DFT results

PET-MAD-S 1.6 (machine-learned potential) gives InScY2N4 [P4mm, No. 99] a G_VRH of 116.3 GPa, a Young's modulus (Voigt–Reuss–Hill average) of 282.2 GPa, a C11 of 322.6 GPa, a C12 of 66.01 GPa, a C13 of 96.95 GPa and a C33 of 310.7 GPa. r2SCAN gives Ga2SeTe2 [Cm] a mean atomic volume of 30 A^3/atom. PBEsol predicts that SnNi2Zr2 [Cmmm, No. 65] has a mean density of states in a window of roughly ±0.2 eV centred on E_F of 0.630 states/eV per atom. TASK gives Ca2AgSb [Fm-3m] (remark: doubtful: the gap is so narrow that the bands may be inverted) an electron effective mass m* of 0.22 m_0. HSE06+BSE gives silver lanthanum double molybdate [I-4, No. 82] (at 15 GPa) (remark: doubtful) a binding energy of the lowest zero-momentum exciton of 0.509 eV, an energy of the lowest optically active exciton of 2.861 eV and a refractive index at 589 nm including excitonic effects of 2.496. HSE06 predicts that wurtzite cadmium(II) telluride [P63mc, No. 186] (remark: without LO-TO splitting) has a highest phonon wavenumber at q = 0 (without LO–TO splitting) of 141 cm^-1. Measurements on CdTe (F-43m) find a highest zone-centre phonon of 141 cm⁻¹ (Raman scattering). SevenNet-0 (machine-learned potential) predicts that Sr3ZnO [Pm-3m] has a lowest optical phonon frequency at Γ (imaginary shown as negative) of 49.03 cm^-1. PBEsol gives InMn2P2 [Cmmm, No. 65] (remark: not the ground state) a mean density of states in a window of roughly ±0.2 eV centred on E_F of 0.731 states/eV per atom, a spin polarisation of the electronic states near the Fermi level of -16.94 % and a largest local magnetic moment (spin contribution) of 1.367 μ_B. HSE06 gives SnCoMnTi [F-43m, No. 216] a calculated VBM–CBM gap of 1.0 eV. PBEsol predicts that Ga2NbMg [P4/mmm, No. 123] (on the lattice of MgZrGa2) has a lowest optical phonon frequency at Γ (imaginary shown as negative) of 129.3 cm^-1. SevenNet-0 (machine-learned potential) predicts that AlNiRuMn [F-43m, No. 216] (+1.5% uniaxial strain along [001]) has an E(ε) − E(0) of 0.565 meV atom⁻¹ and a uniaxial stress σ (positive in tension) of 0.963 GPa. PBEsol gives InScLu [P4/nmm, No. 129] a bulk modulus of 64 GPa. RPA@r2SCAN predicts that Ti3Cu [P4/mmm] has a formation energy per atom of -0.1 eV atom⁻¹. LDA predicts that PbAl2Br6 [R3, No. 146] (on the lattice of Ga2PbBr6) has a lowest optical phonon frequency at Γ (imaginary shown as negative) of 32.20 cm^-1. r2SCAN gives FrAgCu2Se2 [C2/m] (-1% biaxial strain in the (010) plane) (remark: without LO-TO splitting) a highest phonon wavenumber at q = 0 (without LO–TO splitting) of 326 cm^-1. r2SCAN gives nickel monoboride [P63/mmc, No. 194] a phonon-limited basal-plane resistivity at 300 K of 15.61 μΩ·cm, a ρ_ph(300 K) along c of 17.48 μΩ·cm, a λ_ep of 0.515 and an electron mean free path λ (300 K) of 4.825 nm. Measurements on NiB (Cmcm) find a resistivity of 50 μΩ cm (298 K). HSE06 predicts that TeSe3O12 [P2, No. 3] has a calculated VBM–CBM gap of 2.8 eV. PET-OMat-S+D3(BJ) (machine-learned potential) predicts that In2Cd2Zn3S8 [F222, No. 22] has a mean atomic volume of 23 A^3/atom. WC gives Ag3Sn4 [R-3m] a mean atomic volume of 24 A^3/atom. r2SCAN+rVV10 gives CuIrHf [Cmcm, No. 63] (-0.75% biaxial strain in the (010) plane) a mean atomic volume of 16 A^3/atom. optB86b-vdW predicts that PbSrSb2O4Cl2 [Amm2, No. 38] has a calculated VBM–CBM gap of 2.8 eV. BLYP predicts that Ti2WTaC4 [P3m1, No. 156] (on the lattice of TaWMo2C4) has a calculated VBM–CBM gap of 0.0 eV. mBEEF gives Tl2PdHgBr6 [C2/m] (remark: doubtful) an electron effective mass m* of 1.60 m_0. LDA gives CrCo2Al [I4/mmm] a mean density of states in a window of roughly ±0.4 eV centred on E_F of 1.055 states/eV per atom, a spin polarisation of the electronic states near the Fermi level of 75.58 % and a largest local magnetic moment (spin contribution) of 1.444 μ_B.